Calculated properties

With rev-vdW-DF2, we obtain for cubic Sc₂O₃ a bulk elastic modulus of 174 GPa. Measurements on Sc2O3 (Ia-3) find a bulk modulus of 189 GPa (powder, equation of state).

With rev-vdW-DF2, we obtain for chalcopyrite InAgTe₂ a V/N of 34.2 Å³ per atom. As measured, InAgTe2 (I-42d) has a volume of 33.02 Å³/atom (diffraction).

Calculations on mullite-type Ga₄Bi₂O₉ with PBE yield an E_f of -1.63 eV/atom.

With HSE06, we obtain for IrSb3 (Im-3) a V/N of 24.9 Å³ per atom. As measured, it has a volume of 24.76 Å³/atom (diffraction).

With HSEsol, we obtain for jadarite LiNaHSiB₃O₈ a G_iso of 38.0 GPa, an isotropic Young's modulus of 93.3 GPa, an isotropic Poisson's ratio of 0.227, a C11 of 121 GPa, a C12 of 26.6 GPa and a C13 of 9.8 GPa.

Calculations on Pb₃B₃O₁₀N (Pnma, no. 62) with r2SCAN, corrected for spin-orbit coupling yield an E_f of -1.68 eV/atom.

With PBEsol, we obtain for KTaO3 (Pm-3m) a G_iso of 129 GPa, an isotropic Young's modulus of 319 GPa, an isotropic Poisson's ratio of 0.238, a C11 of 454 GPa, a C12 of 77.6 GPa and a C13 of 77.6 GPa. Experimentally, it has a shear modulus of 124 GPa, a Young's modulus of 316 GPa, a Poisson's ratio of 0.27, a C11 of 393.6 GPa and a C12 of 103 GPa (cubic, single crystal, 298 K).

With HSE06+D3, we obtain for spinel Cr₂CoO₄ (Fd3̄m, no. 227) (remark: D3 may have made this false) a low-frequency dielectric constant of 9.7.